Calculated properties

With r2SCAN and HSE06, we obtain for EuYSi4N7 [P63mc] (remark: has imaginary modes) an electronic dielectric constant of 4.79, a refractive index n of 2.19, a Δn of 0.002, a reflectance R (hν < Eg) of 0.139, an αel of 20.4 Å³ per formula unit and a maximum polar-mode LO frequency ωLO of 1072 1/cm.

With r2SCAN + spin-orbit coupling, we obtain for electrons in the conduction band of SrAgP [P63/mmc] (remark: The undoped crystal's own electrons and holes change the coefficient by 10 μV/K or more up to 10¹⁸ per cm³ at 600 K and up to 10¹⁹ at 900 K, and the second set's often at heavier doping and lower temperature too. Those values, of which some even have their sign reversed, hang on the gap, and on giving electrons and holes the same relaxation time. r2SCAN usually makes a gap too narrow. HSE06 gives these bands a gap of 0.89 eV) a maximum S²σ/τ at 300 K of 37 ×10¹⁰ W/(m K² s), a maximum S²σ/τ at 600 K of 90 ×10¹⁰ W/(m K² s) and a maximum S²σ/τ at 900 K of 130 ×10¹⁰ W/(m K² s).

Calculations on AgCuHgSnTe4 [I-4] with r2SCAN+rVV10 yield an Ag phonon band center of 82 1/cm, a Cu phonon band center of 128 1/cm, a Hg phonon band center of 57 1/cm, a Sn phonon band center of 126 1/cm and a Te phonon band center of 110 1/cm.

Calculations on electrons in CdSnSbP [Cc] with r2SCAN + spin-orbit coupling (remark: The undoped crystal's own electrons and holes change the coefficient by 10 μV/K or more up to 10¹⁸ per cm³ at 600 K and up to 10¹⁸ at 900 K, and the second set's often at heavier doping and lower temperature too. Those values hang on the gap, and on giving electrons and holes the same relaxation time. r2SCAN usually makes a gap too narrow. HSE06 gives these bands a gap of 0.56 eV) yield a peak τ-scaled power factor σS²/τ at 300 K under the constraint abs(S) ≥ 100 μV K⁻¹ of 0.71 ×10¹⁰ W/(m K² s) and a peak τ-scaled power factor σS²/τ at 600 K under the constraint abs(S) ≥ 100 μV K⁻¹ of 2.0 ×10¹⁰ W/(m K² s).

Experiment gives As2Se3 (amorphous) a density of 4.62 g/cm³ (bulk glass). Experiment gives As2Se3 (phase not stated) a cohesive energy of 2.93 eV per atom (heats of formation). Calculations on As2Se3 [R-3m] with r2SCAN+rVV10 yield an energy above the convex hull of 36 meV per atom, a cohesive energy of 2.95 eV per atom and a crystallographic density Dx of 5.56 g/cm³.

With r2SCAN meta-GGA, we obtain for FeSeS [Pmn21] a total (electronic + ionic) dielectric constant of 21.2.

In experiments on NaSbO3 (R-3), the refractive index is 1.75 (powder, commercial grade, about 95% pure) and the size of the birefringence is 0.21 (at 589 nm, optically negative, rotary compensator). Calculations on ilmenite NaSbO3 with r2SCAN meta-GGA yield an electronic dielectric constant of 3.10, an ε_ionic of 4.27, a refractive index n of 1.76, a Δn of 0.205, a reflectance R (hν < Eg) of 0.076 and an αel of 6.37 Å³ per formula unit.

Calculations on AlPS4 [I-4] with r2SCAN meta-GGA yield a total (electronic + ionic) dielectric constant of 7.0.